At the vdW-DF3-opt2 level, LiV3O8 (lithium trivanadate) (space group P21/m) shows a formation energy of -2.5 eV per atom.
According to B3LYP, BaMn2As2 (space group I4/mmm) (on the r2SCAN structure) has a computed least direct gap of 1.75 eV.
Experimentally, CaCO3 (Pnma) has a static permittivity of 8.18 (powder, coaxial line at 900 MHz). According to r²SCANh, aragonite calcium carbonate (space group Pnma) has a static dielectric constant of 9.
Measurements on GdPt2 (Fd-3m) find a formation enthalpy of -299.9 kJ/mol (powder, direct synthesis calorimetry). At the MACE-MPA-0 (a learned potential that was trained on PBE), at its own relaxed structure and not DFT's level, GdPt2 (space group Fd-3m) shows a formation energy of -1.1 eV per atom.
Experiment gives Na3AlF6 (P21/c) a formation enthalpy of -3318 kJ/mol (cryolite, 298 K). At the HSE06 level, monoclinic sodium aluminum hexafluoride shows a formation energy of -3.3 eV per atom.
At the r²SCAN+rVV10 level, ZnCr2O4 (space group Fd-3m) shows a cohesive energy of 5.26 eV per atom.
Measurements on ZrO2 (baddeleyite, P21/c) find a size of the birefringence of 0.07 (single crystal, at 589 nm). Measurements on ZrO2 (tetragonal, P42/nmc) find a refractive index of 2.05 (film, visible region, approximate). At the HSE06+D3 level, ZrO2 (space group P42/nmc) (remark: of the electrons alone, at long wavelengths) shows a refractive index of 2.18 and a birefringence of 0.0881.
According to BLYP, SrIn2As2 (space group P63/mmc) has an isotropic shear modulus of 25.7 GPa, an isotropic Young's modulus of 62.3 GPa, an isotropic Poisson's ratio of 0.212, an elastic constant C11 of 71.6 GPa, an elastic constant C12 of 17.5 GPa and an elastic constant C13 of 18.5 GPa.
Experimentally, Ni2P (P-62m) has a formation enthalpy of -44 kcal/mol (298 K). According to revPBE, transjordanite (dinickel phosphide) has a formation energy of -0.5 eV per atom.
Measurements on CdIn2Te4 (I-4) find a smallest direct gap of 1.25 eV (293 K, unpolarized, optical absorption). At the vdW-DF-cx level, defect chalcopyrite cadmium indium telluride shows a computed least direct gap of 0.77 eV.
According to RPBE, Sc2Al (space group P63/mmc) has a volume of 22 Å³ per atom.
In experiments on Mg2Sn (Fm-3m), the shear modulus is 34.2 GPa (single crystal, isotropic average of measured single-crystal elastic constants), the C11 is 82.4 GPa (sound velocities) and the C12 is 20.8 GPa (300 K). At the PBE level, antifluorite dimagnesium stannide (space group Fm-3m) shows an isotropic shear modulus of 27.9 GPa, an isotropic Young's modulus of 68.2 GPa, an isotropic Poisson's ratio of 0.221, an elastic constant C11 of 71.9 GPa, an elastic constant C12 of 25.2 GPa and an elastic constant C13 of 25.2 GPa.
In experiments on Fe2GeO4 (Fd-3m), a = 8.411 Å (spinel, normal spinel). At the RPBE level, Fe2GeO4 (space group Fd-3m) shows a lattice constant a of 8.538 Å.
Measurements on Tl2O (R-3m) find a formation enthalpy of -178.7 kJ/mol (298 K). At the vdW-DF2 level, Tl2O (dithallium oxide) (space group R-3m) shows a formation energy of -0.8 eV per atom.
According to r²SCAN0, A15 Mo3Al has a formation energy of -0.3 eV per atom.
As measured, Ag2WO4 (Pnn2) has an optical gap of 3.22 eV (at an unstated temperature, on a commercial sample). According to HSE06+D3, Ag2WO4 (disilver tungstate) (space group Pnn2) has a computed least direct gap of 3.38 eV.